DFT results

Crystal  Symmetry  System  Theory  Calculated energy band gap [eV]  observed
wurtzite BAs  P6_3mc, #186  -  r2SCAN-L  1.34  BAs (zincblende, F-43m): band gap = 1.83 eV (single crystal, UV-Vis transmission)
CaZnGe  P6_3/mmc, #194  -  DFT-HSE06  0.00  -
Pt2NiPdSi2  P-4m2, #115  -  DFT-HSE06  0.00  -
beta-KrF2  P4_2/mnm, #136  at 0.5 GPa  DD-PBE0  7.08  -
HgZnSi2P4  I-4, #82  -  DFT (LDA)  1.48  -
Ir5Pt  Cmmm, #65  +1% biaxial strain parallel to (001)  WC  0.00  -
BaCu2GaS4  I-42m, #121  -  DFT-r2SCAN  0.00  -
Al8Si  I4/mmm, #139  -  DFT-r2SCAN  0.00  -
Sr2CuAg3Te4  C222  -  DFT-PBEsol  0.40  -
CdCN2  R-3m  -0.75% uniaxial strain along [11-20]  HISS  4.22  -
MnP-type NiGe  -  -3% biaxial strain parallel to (001)  DFT-HSE06  0.00  -
CsKRb2Na4Te4  I4mm  -  ωB97X  6.77  -
KNaZrCl6  I-4, #82  -  GW (G0W0 from PBE)  6.25  -
LiBiS2  R-3m, #166  -0.75% biaxial strain parallel to (0001)  DFT-PBEsol  1.34  -
Nb2Si  I4/mcm, #140  -  MS2  0.00  -
Ga7P3As3Sb  R3m  -1.2% uniaxial strain along [0001]  DFT-HSE06  0.63  -